DFT results

Crystal & Symmetry & System & Theory & Remark & Result & expt. \\
\hline
ReMo3S8 & Imm2 & +2% (010) biaxial strain & r2SCAN+D3(BJ) & - & lattice constant a 3.227 Å; lattice constant b 24.33 Å; lattice constant c 5.612 Å; density 5.507 g/cm³; mean distance to the nearest neighbour 2.399 Å; shortest distance from Mo to its first shell of neighbours 2.397 Å & - \\
Ba2SnO4 & I4/mmm & - & HSE06@PBE & - & calculated band gap 3.96 eV & - \\
Si5GeN8 & Cc & - & GFN1-xTB (tight binding) & - & mean electron effective mass 1.13 electron masses & - \\
rock-salt GaN & Fm-3m & at 10 GPa & LDA & - & bulk modulus 289 GPa & GaN (rock salt, Fm-3m): bulk modulus = 208 GPa (high-pressure phase, bulk sample, high-pressure X-ray diffraction) \\
lanthanum yttrium oxide & P3m1 & - & HSEsol & - & calculated smallest direct gap 5.895 eV & - \\
CaSrF4 & R-3m & -1.5% (0001) biaxial strain & PET-OMAD-S (machine-learned potential) & - & volume 14.3 Å³ per atom & - \\
Al2Th & P6/mmm & uniaxial strain ε = -1.2% along [0001] & MACE-MPA-0 (machine-learned potential) & - & volume 23.1 Å³ per atom & unstrained Al2Th (P6/mmm): volume = 23.13 Å³/atom (diffraction) \\
Pt & Fm-3m & - & PBE & - & bulk modulus 246 GPa & bulk modulus = 277 GPa (fcc) \\
Cd2STe & P3m1 & - & PET-OMAD-S (machine-learned potential) & - & shear modulus (Hill average) 11.95 GPa; Young's modulus (Hill average) 33.08 GPa; elastic constant C11 65.65 GPa; elastic constant C12 39.42 GPa; elastic constant C13 34.32 GPa; elastic constant C33 79.68 GPa & - \\
PdPt2Si & Pmc2_1 & - & PBE & doubtful: the cell's symmetry or starting geometry may have kept it from a lower structure & density of states within about 0.2 eV of the Fermi level 0.414 states/eV per atom & - \\
CuAu-type GaInP2 & - & - & HSE06@PBE & - & calculated smallest direct gap 1.745 eV & Ga0.5In0.5P (alloy, F-43m): band gap = 1.98 eV \\
HfMgK2O4 & C2/m & uniaxial strain ε = -1% along [001] & PBEsol & - & volume 13.3 Å³ per atom & - \\
Al3Co & Pm-3m & - & MEAM (force field) & - & lowest optical phonon at the zone centre (negative if imaginary) 190.2 cm⁻¹ & - \\
dihafnium sulfide & P6_3/mmc & pressurized to 4 GPa & r2SCAN & doubtful: the average over energy may be far from the value at the Fermi level itself, and can even change the other way & density of states within about 0.2 eV of the Fermi level 0.361 states/eV per atom & - \\
GaAl3O6 & R3 & - & PBE & - & density 4.513 g/cm³; mean distance to the nearest neighbour 1.887 Å; lattice constant a 4.872 Å; lattice constant c 13.24 Å; mean distance from the Ga site to its 6 nearest neighbours 2.025 Å & - \\
Ni5MgO8 & F-43m & - & PBE+U & - & lattice constant a 8.306 Å & - \\